DFT results

Crystal & Symmetry & Case & Method & Result & expt. \\
\hline
Na2HfMoO6 & R3 & - & GGA-PBEsol & lattice constant a 5.503 Å; lattice constant c 13.62 Å; density 5.806 g/cm³; mean distance to the nearest neighbour 2.018 Å & - \\
alpha-NaOH & Cmcm & +3% biaxial strain in the (001) plane & r²SCAN & lattice constant a 3.471 Å; lattice constant b 11.28 Å; lattice constant c 3.331 Å; density 2.037 g/cm³; mean distance to the nearest neighbour 1.407 Å; longest distance from Na to its first shell of neighbours 2.950 Å & NaOH (alpha, orthorhombic, Cmcm): a = 3.404 Å (300 K, Cmcm setting, synchrotron powder X-ray diffraction, on the paper's own axes); unstrained NaOH (Cmcm): density = 2.03 g/cm³ \\
triclinic CuV$_2$O$_6$ (copper metavanadate) & #2 & (010)-plane biaxial strain: +0.75% & GGA-PBEsol & lattice constant a 3.615 Å; lattice constant b 4.929 Å; lattice constant c 6.749 Å; density 3.816 g/cm³; mean distance to the nearest neighbour 1.736 Å; shortest distance from V to its first shell of neighbours 1.660 Å & CuV2O6 (P-1): a = 3.543 Å (diffraction, on the paper's own axes) \\
trigonal Nb$_4$Ta$_3$ZrN$_8$ & #156 & (0001)-plane biaxial strain: -0.75% & GGA-PBE & lattice constant a 2.976 Å; lattice constant c 22.45 Å; density 10.78 g/cm³; mean distance to the nearest neighbour 2.205 Å; shortest distance from Nb to its first shell of neighbours 2.174 Å; longest distance from Nb to its first shell of neighbours 2.229 Å & - \\
orthorhombic NiPtGe$_2$ & #26 & [100] axis strained uniaxially by -0.5% & GGA-PBE & lattice constant a 3.580 Å; lattice constant b 6.070 Å; lattice constant c 5.620 Å; density 10.85 g/cm³; mean distance to the nearest neighbour 2.426 Å; shortest distance from Pt to its first shell of neighbours 2.470 Å & - \\
orthorhombic InSbTe$_3$ & #71 & P = 6 GPa & GGA-PBE & lattice constant a 4.242 Å; lattice constant b 6.077 Å; lattice constant c 22.25 Å; density 7.172 g/cm³; mean distance to the nearest neighbour 2.995 Å; shortest distance from Te to its first shell of neighbours 2.956 Å & - \\
cubic SnZrBa$_2$O$_6$ & #225 & - & GGA-PBEsol & lattice constant a 8.301 Å; density 6.742 g/cm³; mean distance to the nearest neighbour 2.244 Å; shortest distance from Ba to its first shell of neighbours 2.935 Å; longest distance from Ba to its first shell of neighbours 2.935 Å & - \\
tetragonal NiPt$_2$Fe & #123 & - & GGA-PBEsol & lattice constant a 3.812 Å; lattice constant c 3.634 Å; density 15.87 g/cm³; mean distance to the nearest neighbour 2.633 Å & a = 3.871, c = 3.635 Å (ferronickelplatinum), density = 15.39 g/cm³ (ferronickelplatinum) \\
trigonal AlGaAsSb & #156 & - & GGA-PBE & lattice constant a 4.233 Å; lattice constant c 6.966 Å; density 4.508 g/cm³; mean distance to the nearest neighbour 2.549 Å; shortest distance from Sb to its first shell of neighbours 2.638 Å; longest distance from Sb to its first shell of neighbours 2.691 Å & - \\
rhombohedral TaZrC$_2$ & #166 & [0001] axis strained uniaxially by -1% & GGA-PBEsol & lattice constant a 3.216 Å; lattice constant c 15.64 Å; density 10.53 g/cm³; mean distance to the nearest neighbour 2.249 Å; shortest distance from Ta to its first shell of neighbours 2.229 Å; longest distance from Ta to its first shell of neighbours 2.229 Å & - \\
monoclinic ordered Ta$_{0.5}$Nb$_{0.5}$P & #7 & - & GGA-PBEsol & lattice constant a 4.688 Å; lattice constant b 4.688 Å; lattice constant c 6.111 Å; density 8.993 g/cm³; mean distance to the nearest neighbour 2.513 Å; β of the conventional cell 112.6 ° & - \\
NaMoO3 & R-3c & +0.5% biaxial strain in the (0001) plane & GGA-PBEsol & lattice constant a 5.468 Å; lattice constant c 13.31 Å; density 4.825 g/cm³; mean distance to the nearest neighbour 2.070 Å; shortest distance from Mo to its first shell of neighbours 1.933 Å; longest distance from Mo to its first shell of neighbours 1.933 Å & - \\
NbWTe4 & P-6m2 & -2% biaxial strain in the (0001) plane & rev-vdW-DF2 & lattice constant a 3.541 Å; lattice constant c 14.13 Å; density 8.520 g/cm³; mean distance to the nearest neighbour 2.766 Å; shortest distance from W to its first shell of neighbours 2.743 Å; longest distance from W to its first shell of neighbours 2.743 Å & - \\
orthorhombic In$_4$PAs$_2$Sb & #25 & (001)-plane biaxial strain: +2.4% & GGA-PBEsol & lattice constant a 4.445 Å; lattice constant b 8.927 Å; lattice constant c 5.954 Å; density 5.355 g/cm³; mean distance to the nearest neighbour 2.636 Å; shortest distance from In to its first shell of neighbours 2.563 Å & - \\
monoclinic BAlN$_2$ & #8 & - & GGA-PBEsol & lattice constant a 10.43 Å; lattice constant b 2.821 Å; lattice constant c 4.977 Å; density 3.369 g/cm³; mean distance to the nearest neighbour 1.662 Å; β of the conventional cell 117.6 ° & - \\
trigonal MoTaS$_3$Se & #156 & [1-100] axis strained uniaxially by +1% & rev-vdW-DF2 & lattice constant a 3.298 Å; lattice constant c 12.43 Å; density 6.451 g/cm³; mean distance to the nearest neighbour 2.465 Å; shortest distance from Ta to its first shell of neighbours 2.451 Å; longest distance from Ta to its first shell of neighbours 2.593 Å & - \\
monoclinic ordered CsCl$_{0.5}$Br$_{0.5}$ & #12 & - & GGA-PBE & lattice constant a 16.96 Å; lattice constant b 5.112 Å; lattice constant c 8.871 Å; density 3.343 g/cm³; mean distance to the nearest neighbour 3.586 Å; β of the conventional cell 100.1 ° & - \\
Hf2ZrTiO8 & Cm & -1% biaxial strain in the (010) plane & r²SCAN & lattice constant a 10.93 Å; lattice constant b 3.979 Å; lattice constant c 7.790 Å; density 6.537 g/cm³; mean distance to the nearest neighbour 1.996 Å; shortest distance from Ti to its first shell of neighbours 1.915 Å & - \\
Bi$_2$SnTe$_4$ & - & sheet & GGA-PBEsol & lattice constant a 4.377 Å; mean distance to the nearest neighbour 3.082 Å; height between the outermost atoms 11.16 Å & - \\
Nb & Im-3m & - & GGA-PBEsol & lattice constant a 3.266 Å; density 8.857 g/cm³; mean distance to the nearest neighbour 2.828 Å & a = 3.29 Å (bcc, 298 K), density = 8.55 g/cm³ (cubic) \\
monoclinic Ni$_3$PdGe$_4$ & #6 & [001] axis strained uniaxially by -1.5% & GGA-PBEsol & lattice constant a 5.439 Å; lattice constant b 3.495 Å; lattice constant c 5.788 Å; density 8.648 g/cm³; mean distance to the nearest neighbour 2.361 Å; shortest distance from Pd to its first shell of neighbours 2.418 Å & - \\
FeNiB & Fmmm & -2% biaxial strain in the (010) plane & GGA-PBE & lattice constant a 4.128 Å; lattice constant b 7.163 Å; lattice constant c 7.089 Å; density 7.943 g/cm³; mean distance to the nearest neighbour 2.117 Å; shortest distance from Ni to its first shell of neighbours 2.148 Å & - \\
K5AuAs2 & P63/mmc & - & GGA-PBEsol & lattice constant a 5.696 Å; lattice constant c 19.16 Å; density 3.347 g/cm³; mean distance to the nearest neighbour 2.984 Å; shortest distance from As to its first shell of neighbours 2.473 Å; longest distance from As to its first shell of neighbours 2.473 Å & a = 5.73, c = 19.216 Å (single crystal, single-crystal X-ray diffraction) \\
Li4MoFe3P4 & Amm2 & -2% biaxial strain in the (100) plane & GGA-PBE & lattice constant a 3.731 Å; lattice constant b 7.349 Å; lattice constant c 12.03 Å; density 4.180 g/cm³; mean distance to the nearest neighbour 2.350 Å; shortest distance from P to its first shell of neighbours 2.216 Å & - \\
orthorhombic TiMnCdO$_4$ & #74 & - & PBE+U & lattice constant a 6.183 Å; lattice constant b 6.280 Å; lattice constant c 9.232 Å & - \\
M'-yttrium tantalate & - & [010] axis strained uniaxially by -2% & GGA-PBE & lattice constant a 5.171 Å; lattice constant b 5.428 Å; lattice constant c 5.362 Å; density 7.419 g/cm³; mean distance to the nearest neighbour 1.992 Å; shortest distance from O to its first shell of neighbours 1.884 Å & YTaO4 (M' monoclinic, P2/c): density = 7.55 g/cm³ (lightly doped phosphor); YTaO4 (P2/c): a = 5.109, c = 5.296 Å (powder, synchrotron X-ray diffraction, on the paper's own axes) \\
delta2-molybdenum mononitride & - & (11-20)-plane biaxial strain: +2.25% & r²SCAN & lattice constant a 2.891 Å; lattice constant c 5.803 Å; density 8.867 g/cm³; mean distance to the nearest neighbour 2.197 Å; shortest distance from N to its first shell of neighbours 2.197 Å; longest distance from N to its first shell of neighbours 2.206 Å & unstrained MoN (phase not stated): density = 9180 kg/m³ \\
WTaSe3Te & P3m1 & - & rev-vdW-DF2 & lattice constant a 3.434 Å; lattice constant c 13.19 Å; density 8.989 g/cm³; mean distance to the nearest neighbour 2.610 Å; shortest distance from Se to its first shell of neighbours 2.560 Å; longest distance from Se to its first shell of neighbours 2.604 Å & - \\
Sr6Y2Cr4O15 & C2 & - & PBE+U & lattice constant a 16.75 Å; lattice constant b 5.752 Å; lattice constant c 8.350 Å; β of the conventional cell 90.70 ° & - \\
monoclinic Ag$_8$LuKSb$_4$ & #12 & P = 3 GPa & GGA-PBE & lattice constant a 16.38 Å; lattice constant b 4.558 Å; lattice constant c 8.434 Å; density 8.553 g/cm³; mean distance to the nearest neighbour 2.863 Å; shortest distance from K to its first shell of neighbours 3.243 Å & - \\
trigonal Al$_3$NPAs & #156 & [0001] axis strained uniaxially by -1.5% & GGA-PBE & lattice constant a 3.702 Å; lattice constant c 9.033 Å; density 3.111 g/cm³; mean distance to the nearest neighbour 2.159 Å; shortest distance from Al to its first shell of neighbours 1.890 Å; longest distance from Al to its first shell of neighbours 2.433 Å & - \\
orthorhombic SnSi$_5$ & #44 & P = 2 GPa & GGA-PBEsol & lattice constant a 3.932 Å; lattice constant b 11.80 Å; lattice constant c 5.585 Å; density 3.321 g/cm³; mean distance to the nearest neighbour 2.368 Å; mean distance from the Sn site to its 4 nearest neighbours 2.551 Å & - \\